[LDA] CsRbSnF6 (P312): theoretical E_gap = 5.34 eV
[LDA] CoRu3Cu4 (P4mm, No. 99) (remark: doubtful: it includes the strain energy of another functional's geometry): enthalpy of formation = 0.18 eV per atom
[LDA] ScSeF (Pmmn, No. 59) (remark: doubtful: it includes the strain energy of another functional's geometry): enthalpy of formation = -2.71 eV per atom
[r2SCAN] ZnCdMnNbO6 (P1, No. 1), ferromagnetic (100) sheets with alternating magnetization: mass density = 6.196 g/cm3, ⟨dNN⟩ = 1.948 Å
[MS0] Ta2MnFeIr2Al2 (P-4m2, No. 115): total magnetic moment per atom = 0.12 μB per atom
[LDA] Ta2Pd4Cu3 (C2/m, No. 12) (remark: doubtful: it includes the strain energy of another functional's geometry): enthalpy of formation = -0.30 eV per atom
[TM] MgAu2Al (Fm-3m, No. 225): enthalpy of formation = -0.41 eV per atom
[rVV10] CaCd (Pnma, No. 62) (remark: doubtful: it includes the strain energy of another functional's geometry): enthalpy of formation = -0.33 eV per atom
[PBEsol] HfW2VO8 (C222, No. 21): density of electronic states g(E) within roughly 0.4 eV on either side of the Fermi level = 0.270 states/eV per atom
[PBEsol] YFeNi4 (F-43m, No. 216): cell volume per atom = 13.0 A^3/atom
[r2SCAN] KLaO2 (P63/mmc) (remark: doubtful): direction-averaged hole mass mh (harmonic mean) = 1.831 m_e
[HSE06] TiTa3 (Fm-3m, No. 225): cell volume per atom = 17.8 A^3/atom
[PBEsol] BaGa2B2O7 (Cmcm, No. 63), -3% biaxial strain parallel to (001): cell volume per atom = 11.8 A^3/atom; vs experiment: unstrained BaGa2B2O7 (Cmcm): volume = 12.36 Å³/atom (diffraction)
[WC] Ni2PtAl3 (P3m1, No. 156): theoretical E_gap = 0.00 eV
[SCAN+rVV10] CdHfN2 (P3m1, No. 156): CBM effective mass = 0.23 m_e
[HSE06] Mg3LiCu2 (P4/mmm, No. 123), using the Mg3LiAg2 cell parameters: theoretical E_gap = 0.00 eV
[MACE-MPA-0 (machine-learned potential)] Ag2CoSiTe4 (I-42m, No. 121): B0 = 41 GPa
[PET-OMAD-S (machine-learned potential)] PdRu6 (R-3m): elastic tensor component C44 = 134.1 GPa, νH = 0.269, polycrystalline longitudinal elastic wave velocity vl = 6.411 km/s, speed of sound (shear waves, polycrystal) = 3.603 km/s, Debye characteristic temperature from elastic data = 500.9 K
[TASK] chalcopyrite CdGeP2 (I-42d), +1.5% biaxial strain in the (001) plane: theoretical E_gap = 1.72 eV; vs experiment: unstrained CdGeP2 (I-42d): band gap = 1.8 eV
[HSE06+D3(BJ)] C18H12N2Se2 (P-1, No. 2), external pressure of 4 GPa: density of electronic states g(E) within roughly 0.4 eV on either side of the Fermi level = 0.045 states/eV per atom
[r2SCAN] Y2Zn17 (R-3m, No. 166), +1.2% biaxial strain parallel to (0001): optical reflectance for 589 nm light = 61.22 %, index of refraction at 589 nm = 4.038, k at 589 nm = 4.033, index of refraction at 193 nm = 0.466, k at 193 nm = 2.147
[DD-RSH-CAM] Ga2Hf2O7 (C2/m, No. 12): theoretical minimum direct band gap = 5.973 eV
[PBEsol] Nb2VPt (P4_2/mmc, No. 131), ferromagnetic (110) sheets with alternating magnetization: density of electronic states g(E) within roughly 0.4 eV on either side of the Fermi level = 1.172 states/eV per atom, degree of spin polarisation around EF = 4.38 %, energy difference E − EFM (reference initialized as FM) = 4.91 meV per V atom
[PBEsol] CoAgCuAl (Pmmm, No. 47): lowest optical phonon frequency at Γ (imaginary shown as negative) = 128.6 cm-1
[DD-r2SCANH] Ca2TeCl2 (P-3m1, No. 164): theoretical minimum direct band gap = 4.836 eV
[HSE06] ordered Rb3OCl0.5Br0.5 (Cmmm, No. 65): theoretical E_gap = 1.76 eV
[r2SCAN+D3(BJ)] XeCl2 (I4/mmm, No. 139): enthalpy of formation = -0.08 eV per atom
[HSE06] Pb3Zn2STe4 (R3m, No. 160), external pressure of 1.5 GPa: theoretical minimum direct band gap = 1.382 eV
[PBEsol] ZrPt2In (Pm-3m, No. 221): cell volume per atom = 18.1 A^3/atom
[PBEsol] Hf2Pt2Co2ZnGa (P-4m2, No. 115), under uniaxial strain of +0.75% in the [110] direction: cell volume per atom = 14.7 A^3/atom
[MACE-MPA-0 (machine-learned potential)] Cs2MoCl4IBr (I4mm): enthalpy of formation = -1.44 eV per atom
[OFR2] ThBi (R-3m), -2% uniaxial strain along [0001]: density of electronic states g(E) within roughly 0.2 eV on either side of the Fermi level = 1.222 states/eV per atom, mean carrier speed at the Fermi energy = 4.696 10⁵ m/s